Within GGA-PBEsol, Sc substituting for Mg in chalcopyrite MgP2Si (1 of 16 replaced) (remark: doubtful: the moment doesn't fit the electron count, so bands are partly filled on this k-mesh) is found to have a calculated widest gap in the density of states around E_F of 1.124 eV and a calculated highest occupied to lowest unoccupied eigenvalue gap of 0.000 eV. Experiment gives undoped MgP2Si (chalcopyrite, I-42d) a band gap of 2.03 eV.

Sr3Ca3SnS8 (strontium calcium tin sulfide) in R-3m, No. 166 was studied in optB88-vdW, where its calculated widest gap in the density of states around E_F equals 1.059 eV and its calculated highest occupied to lowest unoccupied eigenvalue gap equals 1.059 eV.

Within HSE, Al substituting for Sn in stannite CdCu2Se4Sn in I-42m, No. 121 (1 of 4 replaced) (remark: doubtful) is found to have a calculated widest gap in the density of states around E_F of 0.794 eV. Experimentally, undoped CdCu2Se4Sn (stannite, I-42m) has a band gap of 0.94 eV (direct).

Within HSE06+D3(BJ), Pb substituting for V (4-fold site) in beta-V2O5 in P21/m (1 in 8) is found to have a calculated widest gap in the density of states around E_F of 2.342 eV, a calculated highest occupied to lowest unoccupied eigenvalue gap of 2.342 eV, a M_tot per cell of 1 Bohr magnetons and a largest single-site spin moment (m_max) of 0.763 Bohr magnetons. When undoped V2O5 (layered bulk V2O5, Pmmn) is measured, the optical gap is 2.35 eV (optical measurement from earlier literature).

K2NaAlP2 in Ibam was studied in TASK, where its calculated widest gap in the density of states around E_F equals 3.293 eV and its calculated highest occupied to lowest unoccupied eigenvalue gap equals 3.293 eV.

A neutral O interstitial in In2Al3N5 in I-4m2 (50-atom cell) was studied in GGA-PBEsol, where its calculated widest gap in the density of states around E_F equals 1.326 eV and its calculated highest occupied to lowest unoccupied eigenvalue gap equals 1.326 eV.

V substituting for Cr in CrO2F2 in P21/c (1 in 8) was studied in rVV10 (remark: doubtful: this method may have relaxed the cell to another structure than the given one), where its calculated widest gap in the density of states around E_F equals 1.736 eV and its calculated highest occupied to lowest unoccupied eigenvalue gap equals 0.819 eV.

Within HSE, lithium niobite (LiNbO2) is found to have a calculated widest gap in the density of states around E_F of 2.676 eV and a calculated highest occupied to lowest unoccupied eigenvalue gap of 2.450 eV.

P substituting for O (site 4 of 4) in beta-Li3O4Ta (1 of 16 replaced) was studied in HSE, where its calculated widest gap in the density of states around E_F equals 1.344 eV, its calculated highest occupied to lowest unoccupied eigenvalue gap equals 1.279 eV, its M_tot per cell equals 1 Bohr magnetons and its largest single-site spin moment (m_max) equals 0.347 Bohr magnetons. Measurements on undoped Li3O4Ta (C2/c) find a smallest direct gap of 4.85 eV (diffuse reflectance).

A neutral Gd vacancy in SrGd2O4 in Fd-3m (28-atom cell) was studied in HSE, where its calculated widest gap in the density of states around E_F equals 3.747 eV, its calculated highest occupied to lowest unoccupied eigenvalue gap equals 0.269 eV, its M_tot per cell equals 46 Bohr magnetons and its largest single-site spin moment (m_max) equals 6.850 Bohr magnetons.

Within HSEsol, Cr substituting for Fe in PdFeCl4 (palladium iron chloride) in I-4, No. 82 (1 of 4 replaced) is found to have a calculated widest gap in the density of states around E_F of 0.965 eV, a calculated highest occupied to lowest unoccupied eigenvalue gap of 0.965 eV, a M_tot per cell of 14 Bohr magnetons and a largest single-site spin moment (m_max) of 3.915 Bohr magnetons.

Within HSE, Hf substituting for Ag in AgC4N3 in Ima2, No. 46 (1 of 4 replaced) is found to have a calculated widest gap in the density of states around E_F of 2.038 eV, a calculated highest occupied to lowest unoccupied eigenvalue gap of 0.739 eV, a M_tot per cell of 1 Bohr magnetons and a largest single-site spin moment (m_max) of 0.211 Bohr magnetons.

Within DD-r2SCANH, Y2ScGaN4 (yttrium scandium gallium nitride) in C2/m, No. 12 is found to have a calculated widest gap in the density of states around E_F of 1.708 eV and a calculated highest occupied to lowest unoccupied eigenvalue gap of 1.708 eV.

Within GGA-PBEsol, NaGeCl3 in R3c is found to have a calculated widest gap in the density of states around E_F of 2.647 eV and a calculated highest occupied to lowest unoccupied eigenvalue gap of 2.647 eV.

Within r²SCAN, the neutral Cd self-interstitial in CdPb4STe4 in P-1, No. 2 (30-atom supercell) is found to have a calculated widest gap in the density of states around E_F of 0.644 eV and a calculated highest occupied to lowest unoccupied eigenvalue gap of 0.000 eV.

Within HSE, K2Y4Cu4Se9 (potassium yttrium copper selenide) in C2/m, No. 12 is found to have a calculated widest gap in the density of states around E_F of 1.619 eV and a calculated highest occupied to lowest unoccupied eigenvalue gap of 1.619 eV.

Sc3Cd2InO8 (scandium cadmium indium oxide) in Cm, No. 8 was studied in LDA, where its calculated widest gap in the density of states around E_F equals 1.737 eV and its calculated highest occupied to lowest unoccupied eigenvalue gap equals 1.737 eV.

Within HLE17, a 2D sheet of GeSe2Sn is found to have a calculated widest gap in the density of states around E_F of 1.421 eV and a calculated highest occupied to lowest unoccupied eigenvalue gap of 1.421 eV.

Ni substituting for Ti in cubic O3SrTi (doped with 7.14% nickel) was studied in B3PW91, where its calculated widest gap in the density of states around E_F equals 2.878 eV and its calculated highest occupied to lowest unoccupied eigenvalue gap equals 2.878 eV. In experiments on undoped O3SrTi (cubic perovskite, Pm-3m), the band gap is 3.3 eV (indirect, approximate).

Within HSE, a neutral S-on-Se antisite in ReSSe in I-4m2, No. 119 (24-atom supercell) is found to have a calculated widest gap in the density of states around E_F of 1.050 eV and a calculated highest occupied to lowest unoccupied eigenvalue gap of 1.050 eV. Experiment gives undoped ReSSe (alloy, P-1) an optical gap of 1.39 eV (exciton peak in optical absorption).

Cd substituting for Hg (site 2 of 2) in MgHg2ZnS4 (magnesium mercury zinc sulfide) in P3m1, No. 156 (doped with 12.5% cadmium) was studied in HSE, where its calculated widest gap in the density of states around E_F equals 1.495 eV and its calculated highest occupied to lowest unoccupied eigenvalue gap equals 1.495 eV.

P substituting for O (site 1 of 2) in MgAl2TiO6 (magnesium aluminum titanium oxide) in R3, No. 146 (1 of 24 replaced) was studied in RS-DDH, where its calculated widest gap in the density of states around E_F equals 2.968 eV, its calculated highest occupied to lowest unoccupied eigenvalue gap equals 2.968 eV, its M_tot per cell equals 1 Bohr magnetons and its largest single-site spin moment (m_max) equals 0.428 Bohr magnetons.

A neutral Ga vacancy (site 2 of 4) in Al2As5Ga4P in Pm, No. 6 (24-atom supercell) was studied in HSE (remark: doubtful: the moment doesn't fit the electron count, so bands are partly filled on this k-mesh), where its calculated widest gap in the density of states around E_F equals 0.936 eV, its calculated highest occupied to lowest unoccupied eigenvalue gap equals 0.000 eV, its M_tot per cell equals 0.750 Bohr magnetons and its largest single-site spin moment (m_max) equals 0.111 Bohr magnetons.

Cl substituting for S (next to 2 Hf and 1 Zr) in a sheet of HfZrTiS6 (8.33% Cl) was studied in GGA-PBEsol, where its calculated widest gap in the density of states around E_F equals 0.753 eV and its calculated highest occupied to lowest unoccupied eigenvalue gap equals 0.000 eV.